| Compound | Space group | Case | Functional | Remark | Highest optical phonon frequency at Γ [cm⁻¹] | experiment |
|---|---|---|---|---|---|---|
| ZrVSe3Te | P3m1 | - | rVV10 | without LO-TO splitting | 257 | - |
| O2Si | R32, no. 155 | - | PBEsol | without LO-TO splitting | 1138 | O2Si (P42/mnm): highest zone-centre phonon = 966.2 cm⁻¹ (Raman) |
| HfS3 (hafnium sulfide) | P2_1/m, no. 11 | - | optB88-vdW | without LO-TO splitting | 496 | highest zone-centre phonon = 525 cm⁻¹ (ZrSe3 type, Bu mode, S-S pair stretch, infrared transmission) |
| AsIn6P4Sb | Cm, no. 8 | +3% biaxial strain in the (010) plane | GFN1-xTB (tight binding) | without LO-TO splitting | 315 | - |
| GeMgO3 ilmenite | - | -1.5% biaxial strain in the (10-10) plane | PBEsol | without LO-TO splitting | 709 | unstrained GeMgO3 (R-3): highest zone-centre phonon = 719 cm⁻¹ (powder, 293 K, Raman spectroscopy) |
| Pt2Au3 intermetallic | R-3m, no. 166 | -2% biaxial strain in the (0001) plane | EAM (force field) | without LO-TO splitting | 149 | - |
| BaFeSeO6 | P312 | - | r2SCAN | doubtful; without LO-TO splitting | 723 | - |
| Sb2SnTe4 | R-3m, no. 166 | -1.5% uniaxial strain along [1-100] | r2SCAN+rVV10 | without LO-TO splitting | 170 | unstrained Sb2SnTe4 (rhombohedral septuple-layer, R-3m): highest zone-centre phonon = 162.4 cm⁻¹ (single crystal, 300 K, Raman) |
| CoB (cobalt boride) | Pnma, no. 62 | -0.8% biaxial strain in the (001) plane | HSE06 | without LO-TO splitting | 748 | - |
| Na7TaO6 (sodium tantalum oxide) | R3, no. 146 | - | PBEsol | without LO-TO splitting | 663 | - |
| Au2Ag3 | C2/m | - | PBEsol | without LO-TO splitting | 158 | - |
| Mo3WO12 (molybdenum tungsten oxide) | P1, no. 1 | - | PBEsol | without LO-TO splitting | 1029 | - |
| TiMoRu6 intermetallic | P4/mmm, no. 123 | - | PBEsol | without LO-TO splitting | 230 | - |
| Ta4Au intermetallic | Fmmm, no. 69 | -3% biaxial strain in the (010) plane, other dimensions held | PBEsol | without LO-TO splitting | 191 | - |
| In3B2P4Sb | R3m | - | PBEsol | without LO-TO splitting | 719 | - |
| W2AlGaS8 (tungsten aluminum gallium sulfide) | Cm, no. 8 | - | PBEsol | without LO-TO splitting | 436 | - |
| NbCrN | P4/nmm | +4.5% shear strain between [100] and [001] | SevenNet-0 (machine-learned potential) | without LO-TO splitting | 500 | - |
| BaCaZn | P4/nmm | - | HSE06 | without LO-TO splitting | 160 | - |
| BrH3Si | Pmn2_1, no. 31 | - | PET-MAD-S 1.6+D3(BJ) (machine-learned potential) | without LO-TO splitting | 2296 | - |
| Br2ClNbO | C2, no. 5 | - | rVV10 | without LO-TO splitting | 593 | - |
| Sr2MgP2 | Cmc21 | - | r2SCAN | without LO-TO splitting | 325 | - |
| SnGeSi4 | P3m1 | - | PBEsol | without LO-TO splitting | 471 | - |
| ScAlCl6 (scandium aluminum chloride) | C2, no. 5 | - | HSE06+D3 | without LO-TO splitting | 404 | - |
| AsBa5P7 | Cm, no. 8 | - | PET-OMat-S (machine-learned potential) | without LO-TO splitting | 408 | - |